Q: What does PBEsol+DMFT at 600 K, paramagnetic give for cubic SrMnO3?
A: The largest instantaneous local magnetic moment along one axis from DMFT is 3.12 μ_B, the largest long-lived local moment along one axis in paramagnetic DMFT is 2.92 μ_B and the calculated energy gap of the paramagnetic state from dynamical mean-field theory is 1.44 eV.
As measured, SrMnO3 (4H hexagonal perovskite, P63/mmc) has a band gap of 2.5 eV (film, UV-Vis transmission).